Simulation summary

crystal, space group, system, method, remark, highest zone-center phonon frequency [cm⁻¹], experimental value
8H-SiC, P6_3mc, -1.5% strain applied along the [1-100] axis, PBEsol, without LO-TO splitting, 949, "unstrained SiC (3-layer polytype, F-43m): highest zone-centre phonon = 795 cm⁻¹ (Raman)"
Ga3AlP2Sb2, Cmm2, -, HSE06, without LO-TO splitting, 392, -
TaNb3Ni2, Amm2, "-2.4% biaxial strain in the (100) plane, other dimensions held", r2SCAN, without LO-TO splitting, 278, -
Au1 Ca1 O2, C2/m, -, MACE-MPA-0 (machine-learned potential), without LO-TO splitting, 528, -
SrPdF6, R-3m, -, PBEsol, without LO-TO splitting, 578, -
S2 Sc3 Se1, Immm, -, HSE06, without LO-TO splitting, 346, -
kesterite Cu2ZnSnSe4, I-4, -2% strain applied along the [001] axis, PBEsol, without LO-TO splitting, 222, "unstrained Cu2ZnSnSe4 (I-4): highest zone-centre phonon = 236 cm⁻¹ (powder, Raman)"
N3 V1 W2, Cm, -, PBEsol, without LO-TO splitting, 636, -
La6BiPSe4, C2/m, -, PBEsol, without LO-TO splitting, 239, -
Al2 Ga1 Hf1, P4/mmm, -, HSE06, without LO-TO splitting, 308, -
MgCu2HfTe4, I-42m, -3% biaxial strain in the (001) plane, r2SCAN, without LO-TO splitting, 262, -
TiSn2Se6, C2/m, -, LDA, without LO-TO splitting, 271, -